Simulation summary

Formula  Symmetry  System  Theory  Remark  Result  measured
ZrNi₂Sn (101̄0)  P6₃/mmc, No. 194  3.7 Å film  HSEsol  -  computed Eg 0.0 eV  bulk ZrNi2Sn (Heusler, Fm-3m): band gap = 0 eV (a metal, no gap)
BaCa2Sn  Cmcm  -  PET-OMat-S (machine-learned potential)  without LO-TO splitting  maximum zone-center phonon frequency (no LO-TO splitting) 167 cm-1  -
ordered Mg₀.₂₅Zn₀.₇₅S (010)  Cm, No. 8  3.8 Å film  HISS  -  computed Eg 4.8 eV  Mg0.25Zn0.75S (alloy, P63mc): band gap = 3.95 eV (film, 300 K, optical transmission)
Al₄Ga₂AsP₅  P1, No. 1  -  r2SCAN meta-GGA  -  mean interatomic distance between aluminum and its 4 nearest neighbouring atoms 2.383 angstrom  -
MgCdSSe  Pmc21  (010) surface, 21.5 Å film  r2SCAN meta-GGA  -  electron affinity χ 4.2 eV  -
Ca₂IrPdZn (100)  Imm2, No. 44  4.2 Å film  PET-MAD-S 1.6 (machine-learned potential)  -  γ_surf 1.2 J/m²  -
MgInBi (110)  F4̄3m, No. 216  7.4 Å film  r2SCAN meta-GGA  -  nearest-neighbor distance averaged over all atoms 2.992 angstrom; film thickness t from the outermost nuclear positions 5.269 angstrom; shortest interatomic distance d_min 2.893 angstrom  -
ordered InAs₀.₅Sb₀.₅  P1, No. 1  neutral vacancy on the arsenic sublattice (site 2 of 2), 32-atom cell  r2SCAN+D3(BJ)  -  computed E_LUMO − E_HOMO 0.000 eV  -
Y₂Sc₄Sn₃O₂  I4/mmm, No. 139  arsenic incorporated on the tin sublattice (8-fold site), 1 in 9  r2SCAN+SOC  -  density of states N(E) averaged over approximately EF ± 0.4 eV 0.520 states/eV per atom  -
ordered Hg₀.₂Zn₀.₈S₀.₂Te₀.₈  Imm2, No. 44  -  DFT (PBEsol)  -  computed Eg 0.6 eV  -
RuRhCoAl  P3m1  (11-20) surface, 5.4 Å film  DFT (PBEsol)  -  net magnetic moment μ 0.6 μB/atom  -
Sc₂Se  P3̄m1, No. 164  neutral native scandium interstitial, 27-atom cell, Se-rich  DFT (PBEsol)  doubtful: a label or description may not fit the structure that was computed  defect formation enthalpy ΔHf 3.2 eV  -
MnAu₅Al  P4/mmm, No. 123  zinc incorporated on the manganese sublattice, 1 in 4  PBEsol+DMFT  -  largest long-lived d-shell local moment in the paramagnetic state 3.958 μB; instantaneous d-shell moment (maximum over sites) 4.025 μB  -
Ca₂Au₃Zn₆  P31m, No. 157  neutral vacancy on the calcium sublattice, 33-atom cell  HISS  -  density of states N(E) averaged over approximately EF ± 0.4 eV 0.346 states/eV per atom  -
α-titanium monoxide  C2/m, No. 12  -  r2SCAN meta-GGA  -  volume 11 Å³/atom  volume = 10.80 Å³/atom (diffraction)
inverse Heusler Mn₂CoGa  -  -  N12  doubtful: it includes the strain energy of another functional's geometry  ΔHf -0.3 eV/atom  -